Simulation summary

Within r2SCAN meta-GGA, Nb2MoSe (space group P4/nmm, #129) is found to have a shear modulus of 43 GPa and a Young's modulus of 108 GPa.
SbSiSe3 (space group R-3, #148) was studied in HSE06+D3, where its magnetic moment equals 0.00 μB/atom.
K2NiF4-type Ba2ZrO4 was studied in r2SCAN meta-GGA, where its volume equals 16.9 Å³/atom. Measurements on it find a volume of 17.16 Å³/atom (diffraction).
NbReSi (space group P-62m) (spin-orbit: if heavy) was studied in Eliashberg theory (on r2SCAN's linear response, with PBEsol's spin-orbit correction), where its coherence length without defects in r2SCAN, with any correction for spin-orbit coupling equals 20 nm, its spread of the superconducting gap over the Fermi surface in r2SCAN, with any correction for spin-orbit coupling equals 38 % and its product of λ and the phonons' mean square energy in r2SCAN, with any correction for spin-orbit coupling equals 363 meV².
Within r2SCAN+U, MoO3 (space group I4/m, #87) is found to have a bulk modulus of 70 GPa.
trigonal YOF was studied in HSE06 hybrid DFT, where its calculated band gap equals 6.64 eV. In experiments on it, the band gap is 7.2 eV (powder).
RaSr2PbTe4 (space group Cmmm, #65) (temperature: 600, doping: 21) was studied in a constant relaxation time in r2SCAN with spin-orbit coupling, where its Seebeck coefficient with 10²¹ electrons per cm³ at 600 K from the bands alone equals -78 μV/K and its Seebeck coefficient with 10²¹ holes per cm³ at 600 K from the bands alone equals 156 μV/K.
Within r2SCAN meta-GGA, Mg2Ge5N8 (space group P21/m, #11) is found to have a shear modulus of 84 GPa and a Young's modulus of 212 GPa.
K2TlP7 (space group Cc, #9) was studied in r2SCAN meta-GGA, where its electronic permittivity by r2SCAN equals 5.98.
Within HSE06 hybrid DFT, Pb2BiIn3S8 (space group C2/m, #12) is found to have a calculated least direct gap of 1.33 eV.
half-Heusler ScPtSb was studied in r2SCAN meta-GGA, where its formation energy equals -1.31 eV/atom.
the (12-38) NbW3 surface (space group R-3m, #166) was studied in r2SCAN meta-GGA, where its surface energy equals 3.50 J/m2.
Within perturbation theory (r2SCAN), BiGeTe3 (space group R-3, #148) (temperature: 600, bands: hse06, carriers: holes, doping: 19) is found to have an electronic permittivity, as AMSET was given it of 14.9.
Within G₀W₀@r2SCAN, Ge3SbTe2 (space group P-3m1, #164) is found to have a lifetime of electrons at 2 eV by G0W0 of 13.1 fs, an inelastic mean free path of electrons at 2 eV by G0W0 of 17.6 nm, an inelastic mean free path of electrons at 5 eV by G0W0 of 2.8 nm, a lifetime of holes at 2 eV by G0W0 of 9.5 fs and an inelastic mean free path of holes at 2 eV by G0W0 of 8.9 nm.
PbSnS2 (space group Pmc21, #26) was studied in DD-RSH-CAM with spin-orbit coupling, where its calculated band gap equals 0.80 eV. In the lab, PbSnS2 (Pnma) shows an optical gap of 1.05 eV.
Within HSE06 hybrid DFT, Cs2Hf3O6(O2) (space group C2/m, #12) is found to have a static dielectric constant of 9.6.
CaAl2SiS6 (space group P4/ncc, #130) was studied in r2SCAN, harmonic, where its lowest optical phonon at Γ (negative if imaginary) by r2SCAN equals 54 cm⁻¹, its highest phonon at Γ without the LO shift by r2SCAN equals 585 cm⁻¹, its lowest phonon among the waves that double the cell (negative if imaginary) by r2SCAN equals 29 cm⁻¹, its most imaginary phonon (negative, or 0 if there is none) by r2SCAN equals 0 cm⁻¹, its top of the phonon spectrum by r2SCAN equals 585 cm⁻¹ and its mean phonon frequency by r2SCAN equals 269 cm⁻¹.
Within r2SCAN meta-GGA, the (01-15) surface of SrPt2Si (space group R-3m) is found to have a work function of 3.53 eV.
Ge3SiO8 (space group Immm, #71) was studied in HSE06 hybrid DFT, where its calculated band gap equals 4.47 eV.
La4Ti2W7O27 (space group Cmmm, #65) was studied in r2SCAN meta-GGA (remark: the magnetic order is undecided), where its magnetic moment equals 0.03 μB/atom.
chalcopyrite CuGaTe2 (space group I-42d, #122) (carriers: holes) was studied in PBEsol, with HSE06's band energies, where its hole mobility from full matrix elements, along the best axis equals 550 cm²/(V s), its hole mobility in the basal plane, where the crystal is tetragonal, trigonal or hexagonal equals 510 cm²/(V s), its hole mobility along c, where the crystal is tetragonal, trigonal or hexagonal equals 550 cm²/(V s), its weighted hole mobility equals 130 cm²/(V s), its momentum relaxation time of holes equals 120 fs and its size of the Seebeck coefficient with 10¹⁸ holes per cm³, by that model equals 380 μV/K.
Within r2SCAN+rVV10, InGeAsSe (space group R3m) is found to have a formation energy of -0.31 eV/atom.
Within r2SCAN meta-GGA, V2Os7C (space group P-3m1, #164) is found to have a volume of 12.9 Å³/atom.
Within r2SCAN meta-GGA, YFe3 (space group R-3m, #166) is found to have a volume of 15.8 Å³/atom.